vdW-DF2 run on Ba2NH (barium nitride hydride) [P-3m1] finished: volume = 25.2 Å³/atom; vs experimental value: Ba2NH (R-3m): volume 23.97 Å³/atom (293 K, diffraction)